DFT results

## GaScAl₂O₆ (gallium scandium aluminum oxide) [R3, #146], (0001) plane strained biaxially by -0.75%
AM05 results
hole mass (harmonic mean over directions): 1.614 m_e

## Sn2GeSi3N8 [Pm]
PW91 results
computed band gap: 1.94 eV

## Na₂Bi₂S₃Se [Imm2, #44]
GGA-PBE results
volume: 24.8 Å³/atom

## GeSb₂S₄ [R3m, #160], -0.5% [0001] uniaxial strain
r2SCAN+rVV10 results
lattice constant a: 3.839 Å
lattice constant c: 38.21 Å
density: 4.540 g/cm³
mean distance to the nearest neighbour: 2.640 Å
shortest distance from Sb to its first shell of neighbours: 2.642 Å
longest distance from Sb to its first shell of neighbours: 2.897 Å

## ordered Zr₀.₅Ti₀.₅O₂ [Cmmm, #65], (001) plane strained biaxially by +1%
GGA-PBEsol results
computed band gap: 2.09 eV
experimental value: unstrained Zr0.5Ti0.5O2 (alloy, Pbcn): band gap = 3.65 eV (diffuse reflectance at room temperature)

## Mn6O [P-31m], +1.5% uniaxial strain along [0001]
GGA-PBEsol results
mean transverse strain: -0.563 %

## ordered W₀.₇₅Mo₀.₂₅O₃ [Cm, #8], pressurized to 5 GPa
LDA results
computed smallest direct gap: 1.049 eV

## WTiC (tungsten titanium carbide) [Pna2₁, #33], +1.5% biaxial (001) strain at constant perpendicular cell length
GGA-PBE results
mean distance to the nearest neighbour: 2.129 Å
shortest distance from W to its first shell of neighbours: 2.124 Å
longest distance from W to its first shell of neighbours: 2.151 Å

## tetragonal HfO₂
TPSS results
computed smallest direct gap: 4.913 eV
experimental value: HfO2 (phase not stated): smallest direct gap = 5.9 eV

## ordered Cd₀.₅Hg₀.₅Se [P3m1, #156]
HSE06 results
computed band gap: 0.58 eV

## GeSi₅C₆ [P31m, #157]
GGA-PBEsol results
volume: 10.7 Å³/atom

## Ir₂Au₂Ga₃Si₃ (iridium gold gallium silicide) [Pm, #6]
LDA results
volume: 15.9 Å³/atom

## NaLiCu2Se2 [Immm], -2% biaxial strain in the (001) plane
GGA-PBEsol results
longest distance from Cu to its first shell of neighbours: 2.257 Å
strain normal to the (001) plane: 1.938 %

## α-LiIO₃, (0001) plane strained biaxially by +2%
GGA-PBE results
static dielectric constant: 8.2
experimental value: unstrained LiIO3 (P63): static permittivity = 6.6 (for longitudinal-wave transducer element)

## CoPt₄Pd₃Si₈ (cobalt platinum palladium silicide) [Pm, #6], +1.2% [100] uniaxial strain
GGA-PBEsol results
density of states within about 0.4 eV of the Fermi level: 0.252 states/eV per atom
energy relative to the unstrained cell: 1.221 meV/atom
uniaxial stress, positive in tension: 2.255 GPa

## SrPbPBr [Pmm2, #25]
GGA-PBEsol results
remark: without LO-TO splitting
highest zone-center phonon: 277 cm-1

## AuGa2AlP4 [Pm]
r²SCAN results
computed band gap: 0.00 eV

## PdNi intermetallic [R3̄m, #166]
GGA-PBEsol results
magnetic moment: 0.51 μB/atom

## SnSe (tin selenide), free-standing 2D crystal
GGA-PBEsol results
mean in-plane Young's modulus of the sheet: 48.33 N/m

## ordered In₀.₅Ga₀.₅Se, free-standing 2D crystal
rSCAN results
remark: doubtful
electron affinity: 4.43 eV

## Ta2NbVO10 [Pm]
GGA-PBE results
remark: doubtful: it includes the strain energy of another functional's geometry
formation energy: -2.61 eV/atom

## MnBiS₂Cl [C2/m, #12], (001) plane strained biaxially by +1%
GGA-PBEsol results
volume: 21.8 Å³/atom
experimental value: unstrained MnBiS2Cl (Pnma): volume = 22.68 Å³/atom (diffraction)

## ordered Ge₁.₅Si₁.₅N₄ [R3, #146], (101̄0) plane strained biaxially by -1.6%
GGA-PBEsol results
mean in-plane stress, positive in tension: -7.298 GPa

## IrPd2NiGe2 [P-4m2]
r²SCAN results
remark: doubtful: it includes the strain energy of another functional's geometry
formation energy: -0.40 eV/atom